1. PtZrS4 (C2/m, no. 12): HSE06+D3(BJ) calculated Eg 0.77 eV
2. TlCs2Cl3 (Immm, no. 71): AM05 calculated Eg 4.05 eV
3. NiLaO2 (P4/mmm, no. 123), -3% biaxial strain in the (100) plane: GGA-PBEsol calculated Eg 0.00 eV
4. ordered Cs0.25K0.75H (I4/mmm, no. 139), +2.4% biaxial strain in the (001) plane, other dimensions held: HSE calculated Eg 3.62 eV
5. GaInAlBSb4 (Pm, no. 6): HSE calculated Eg 0.34 eV
6. HgCu2SiSTeSe2 (Cm, no. 8): HSE03 calculated Eg 0.83 eV
7. ordered In0.75Ga0.25P (Amm2, no. 38), on the lattice of In3GaAs4: mBEEF calculated Eg 0.53 eV; vs lab value: In0.75Ga0.25P (P63mc): band gap 1.6 eV (nanostructure, 10 K, photoluminescence assigned to band-to-band emission)
8. B8 MgTe: evGW0@r2SCAN calculated Eg 1.97 eV; vs lab value: MgTe (phase not stated): band gap 3.49 eV